First-principles data

- Sr$_7$CaZr$_8$(BO$_3$)$_{16}$ (space group R$\bar{3}$, #148): r2SCAN0 crystal density 4.02 g/cm3, energy relative to the most stable decomposition products 6 meV atom⁻¹
- DyNdTe₂ (space group R3̄m, no. 166): r2SCAN+rVV10 area-averaged γ of the equilibrium crystal shape (ECS) 0.51 J m-2, Wulff shape flatness 1, elongation ratio of the Wulff shape 1.02, E$_{form}$ (5 nm NP) -1.474 eV per atom
- Sr2Pt8As (space group Amm2): r²SCAN net magnetization 0.0 μ_B/atom
- ZnBeGe$_2$N$_4$ (space group Pmn2$_1$, #31): HSE06 calculated minimum direct band gap 3.85 eV, crystal density 5.63 g/cm3, energy relative to the most stable decomposition products 23 meV atom⁻¹
- MgSnP2 (space group I-42d): r²SCAN volume per atom 25 Å³/atom
- HfSiP (space group P4/nmm): r2SCAN+rVV10 net magnetization 0.0 μ_B/atom
- Cu₂MgSiTe₂S₂ (space group C2, No. 5): r²SCAN crystal density 4.54 g/cm3, energy relative to the most stable decomposition products 97 meV atom⁻¹, cohesive energy per atom 3.63 eV per atom
- CsDyBeTe3 (space group Cmcm), (010) surface: r²SCAN (remark: 4f levels left out) ionization potential (IP) 2.5 eV
- CaCuPb$_3$ (space group Cmmm, #65): r²SCAN volume per atom 28 Å³/atom
- CoNiPt$_2$(102) (space group P4/mmm, #123): r²SCAN ΔE$_{ads}$ of undissociated H$_2$S at the r²SCAN level -0.75 eV
- Zn$_7$In$_{16}$AlO$_{32}$ (space group P$\bar{4}$3m, #215): r2SCANh ΔH$_f$ -1.8 eV per atom
- ZrWO$_4$(112) (space group I4$_1$/amd, #141): r2SCAN+U ΔE$_{ads}$(NH$_3$) at a metal/metalloid cation site -1.20 eV
- CaAl2Si2-type BaCd$_2$As$_2$: an optimally tuned hybrid (PBE-based, with a spin-orbit correction) calculated difference between the minimum direct gap and the fundamental gap with the optimally tuned hybrid functional 0.00 eV
- Ag$_8$Cd$_3$Sn$_4$WSe$_{12}$S$_4$ (space group Cm, #8): HSE06 calculated minimum direct band gap 0.37 eV
- WMnMg₂O₆ (space group P1̄, no. 2): r²SCAN crystal density 5.69 g/cm3, energy relative to the most stable decomposition products 35 meV atom⁻¹, cohesive energy per atom 5.70 eV per atom
- Sr$_3$SiO$_5$ (space group I4/mcm, #140): r2SCAN+rVV10 volume per atom 14 Å³/atom; vs lab value: Sr3SiO5 (P4/ncc): volume 14.44 Å³/atom (diffraction)